First-principles data

MAX-phase Ti2GaC, point defect B_C, 1/8 substitution
functional: vdW-DF-cx
remark: doubtful: it includes the strain energy of another functional's geometry
substitution energy: 1.5 eV

pyrochlore In2Ge2O7, point defect Re_Ge, 1/8 substitution
functional: GGA-PBEsol
remark: doubtful: the moment doesn't fit the electron count, so bands are partly filled on this k-mesh
net spin moment of the cell: 2.889 μB
largest spin moment on one atom: 1.407 μB

Ta3Al, (010) film, about 10 Å thick (on the ordered crystal's own axes)
functional: HSE
work function: 4.5 eV

Al2PAs (space group No. 166), point defect Sb_As, with 5.56% antimony
functional: r²SCAN
density of states within about 0.4 eV of the Fermi level: 0.265 states/eV per atom

Hf2Ti3Rh (space group No. 166), neutral point defect V_Ti, relative to the pure elements, supercell of 24 atoms
functional: WC
remark: doubtful: it includes the strain energy of another functional's geometry
formation energy: 2.5 eV

GaAl4P2As3 (space group No. 160), (11-20) facet, film 4.0 angstroms in thickness
functional: HSE
ionization energy: 6.2 eV

Rb2NaMnH6 (space group No. 164)
functional: revTPSS
largest spin moment on one atom: 2.053 μB

MgHgZnS3 (space group No. 156), point defect Ag_Hg (site 2 of 2), 1/6 substitution
functional: HSE
remark: doubtful
net spin moment of the cell: 0.000 μB
largest spin moment on one atom: 0.000 μB

VPd5 (space group Cmmm)
functional: GGA-PBEsol
volume: 14 Å³ per atom

Mg5ZnO6 (space group No. 115), point defect N_O (site 1 of 3), 1/12 substitution
functional: TASK
remark: doubtful
calculated widest gap near the Fermi level: 2.473 eV

hexagonal LaH3O3, (0001) facet, film 7.6 angstroms in thickness
functional: HSE
surface energy: 0.5 J/m²

HgTlF6 (space group No. 2), freestanding sheet, 1 ML
functional: SOGGA
remark: doubtful: it includes the strain energy of another functional's geometry
formation energy: -1.3 eV per atom

Cu2SiSe3 (space group No. 44), (010) facet, film 11.5 angstroms in thickness
functional: HSE
calculated band gap: 0.7 eV

BaMgO2 (space group No. 129), (100) facet, film 7.8 angstroms in thickness
functional: r2SCAN+D4
ionization energy: 4.1 eV

In2Ga2P3As (space group No. 8)
functional: PET-OMat-S (machine-learned potential)
volume: 24 Å³ per atom

In3Ga5Te4Se4 (space group Pm), As substituting for Se (site 4 of 4), 1 in 8
functional: PET-OMAD-S+D3(BJ) (machine-learned potential)
substitution energy: 1.0 eV

Y2Ti2O5S2 (space group No. 139)
functional: HISS
calculated band gap: 2.5 eV
observed: band gap = 1.9 eV (Ruddlesden-Popper type layered perovskite, tetragonal, powder, UV-vis diffuse reflectance spectroscopy)

CdZnO2 (space group No. 122), point defect Ga_Zn, 1/8 substitution
functional: r2SCAN+D4
substitution energy: -1.1 eV

Ti5Pd3 (space group No. 123), neutral point defect V_Pd (site 2 of 2), Ti-rich environment, 32 atoms per supercell
functional: DFT-LDA
remark: doubtful: it includes the strain energy of another functional's geometry
formation energy: 1.6 eV

2H-NbSe2, point defect Hf_Nb, 1/8 substitution
functional: optB88-vdW
remark: doubtful: the cells may differ in a second way, such as a distortion that only some of them made, so their differences needn't come from the stated change
density of states within about 0.4 eV of the Fermi level: 0.658 states/eV per atom

Mg8La, (110) film, about 14 Å thick ({100} on the underlying cubic axes), with In for the outermost Mg
functional: HSE03+SOC
work function: 4.0 eV

Pb6Sn2Se3Te5 (space group No. 38)
functional: HSE
calculated widest gap near the Fermi level: 0.202 eV
calculated gap between filled and empty levels: 0.202 eV

2H-YCuO2 (space group P63/mmc), (11-20) surface, 3.5 Å film
functional: SevenNet-0 (machine-learned potential)
surface energy: 0.8 J/m²

TiSi3O8 (space group No. 143), point defect C_Si (site 2 of 3), 1/9 substitution
functional: r²SCAN
calculated widest gap near the Fermi level: 4.634 eV
calculated gap between filled and empty levels: 4.634 eV